DFT results

Formula & Symmetry & System & Method & Remark & Transverse acoustic velocity v$_T$ in polycrystalline form [km s⁻¹] & θ$_D$ from elastic constants [K] & experimental value \\
\hline
ordered Cd$_{0.75}$Zn$_{0.25}$Se & Cm & - & LDA & - & 1.734 & 196.4 & - \\
L12 MnNi$_3$ & Pm$\bar{3}$m & - & PBE & - & 3.265 & 481.9 & - \\
body-centered cubic niobium & - & - & PBE & doubtful & 1.917 & 246.5 & transverse speed of sound 2.076 km/s (298 K, quasi-isotropic), Debye temperature 275 K (low-temperature value) \\
ordered SrZr$_{0.5}$Ti$_{0.5}$O$_3$ & P4/mbm & - & rigid-ion Morse (force field) & - & 4.330 & 607.0 & - \\
ordered In$_{0.25}$Ga$_{0.5}$Al$_{0.25}$Sb & Pmm2 & - & PBEsol & - & 2.268 & 241.3 & - \\
AsGaIn$_2$P$_2$ & Imm2 & - & r2SCAN & - & 2.796 & 318.2 & - \\
HfGeO4 & Cmmm & - & r2SCAN & - & 3.934 & 587.6 & - \\
TaW & Imma & - & r2SCAN & - & 2.236 & 291.2 & - \\
CoMo$_2$ & Fmmm & - & PBEsol & - & 2.874 & 404.8 & - \\
open-framework silicon (Si24) & Cmcm & - & EDIP (force field) & - & 3.506 & 417.9 & Si (Fd-3m): transverse speed of sound 5.33 km/s; Si (phase not stated): Debye temperature 625 K (100 to 300 K, calorimetric, chosen to fit specific heat at 100-300 K) \\
MgZrTa2O8 & P2 & - & PBEsol & - & 3.095 & 456.0 & - \\
AlAs$_2$Ga$_2$P & P3m1 & - & PBEsol & - & 3.185 & 376.6 & - \\
zinc-blende GaN & F-43m & - & GFN1-xTB (tight binding) & - & 3.179 & 448.7 & GaN (P63mc): transverse speed of sound 4.444 km/s (single crystal, average of measured single-crystal elastic constants); GaN (wurtzite, P63mc): Debye temperature 600 K \\
Br$_4$RbTl & P2$_1$/c & - & PBEsol & - & 1.037 & 104.6 & - \\
AlGa$_2$P$_3$ & I$\bar{4}$m2 & - & r2SCAN & - & 3.969 & 479.9 & - \\
B3NP2 & P3m1 & - & PBE & - & 6.896 & 1056 & - \\
O$_6$Pb$_2$ScV & Amm2 & - & r2SCAN & - & 2.236 & 310.9 & - \\
MgS$_2$SeZn$_2$ & Imm2 & - & PBEsol & - & 2.567 & 309.1 & - \\
AlNb & Cmmm & - & PBE & - & 3.443 & 446.4 & - \\
diamond-cubic germanium & Fd$\bar{3}$m & - & GFN1-xTB (tight binding) & - & 2.618 & 299.8 & transverse speed of sound 3.26 km/s, Debye temperature 374 K \\
ordered Sc$_{0.6}$In$_{0.2}$Al$_{0.2}$N & C2/c & - & PET-OMat-S (machine-learned potential) & - & 4.931 & 726.8 & - \\
scandium (Sc) & P6/mmm & - & PBEsol & - & 3.006 & 348.3 & Sc (P63/mmc): transverse speed of sound 3.07 km/s; Sc (hcp, P63/mmc): Debye temperature 360 K \\
zirconium germanate (ZrGeO$_4$) & Cmmm & - & PBE & - & 4.314 & 634.4 & - \\
ordered MgGe$_{0.5}$Si$_{0.5}$N$_2$ & Pc & - & PBEsol & - & 4.947 & 731.8 & - \\
Br$_3$ClCs$_2$Pd & Amm2 & - & PBEsol & - & 1.240 & 120.5 & - \\
ordered AlSb$_{0.25}$As$_{0.75}$ & P3m1 & - & LDA & - & 3.103 & 357.3 & - \\
AlB2-type BaGa$_2$ & P6/mmm & - & PBEsol & - & 2.240 & 243.4 & - \\
PbCaO2 & Pmma & - & PBE & - & 1.736 & 225.4 & - \\
HfSi$_2$V & Pmmm & - & PBE & - & 2.712 & 363.9 & - \\
Sc2OSeTe & P1 & - & MACE-MPA-0 (machine-learned potential) & - & 2.100 & 256.2 & - \\
wurtzite ZnO & P63mc & - & r2SCAN+rVV10 & - & 2.638 & 390.5 & transverse speed of sound 2.95 km/s (zincite), Debye temperature 416 K \\
ordered NbAs$_{0.75}$P$_{0.25}$ & P1 & P1 order with 50% unlike pairs & SevenNet-0 (machine-learned potential) & - & 2.613 & 336.2 & - \\